crystal, symmetry, case, method, result, experiment
In2Si2O7, C2/m, -, "r2SCANh, of the electrons alone, at long wavelengths", birefringence 0.075; refractive index 1.765, -
ZrNiIn, Pmma, -, DFT (r2SCAN), calculated band gap 0.0 eV, -
LaK3Te2O9, P6_3/mmc, -, DFT (r2SCAN), volume 16 Å³ per atom, "volume 15.92 Å³/atom (153 K, diffraction)"
Rb2W3O9(TeO3), P31c, -, r2SCAN+rVV10, calculated band gap 3.2 eV, -
TiMn2O4, Pnma, -, r2SCAN+U, net magnetic moment 0.0 μB per atom, "TiMn2O4 (inverse spinel, Fd-3m): saturation moment per atom 0.071 μB (0 K)"
In3Pd4Ca2, Cmce, -, DFT (r2SCAN), density 7.60 g/cm³; energy above competing phases 13 meV/atom; cohesive energy 3.81 eV/atom; states at Fermi level 0.40 per eV per atom, -
Bi3Se4, R-3m, -, "r2SCAN+rVV10, harmonic", lowest phonon among the waves that double the cell (negative if imaginary) by r2SCAN 16 cm⁻¹; highest phonon at Γ without the LO shift by r2SCAN 159 cm⁻¹; lowest optical phonon at Γ (negative if imaginary) by r2SCAN 32 cm⁻¹; mean phonon frequency by r2SCAN 91 cm⁻¹; zero-point energy by r2SCAN 16.9 meV per atom; ratio of the lowest phonon gap's upper edge to its lower (1 if there is no gap) by r2SCAN 1, -
MoPd3, R-3m, -, DFT (r2SCAN), calculated band gap 0.0 eV, -
ZnMgS2, P-4m2, -, r2SCAN+rVV10, density 3.06 g/cm³; energy above competing phases 44 meV/atom; cohesive energy 3.70 eV/atom, -
Ti2CN, R-3m, (10-14) surface, DFT (r2SCAN), work function 3.4 eV, -
CrLaTeO6, P-31c, -, DFT (r2SCAN), formation energy -2.3 eV per atom, -
Li2WS4, I-42m, -, vdW-DF-cx, volume 24 Å³ per atom, -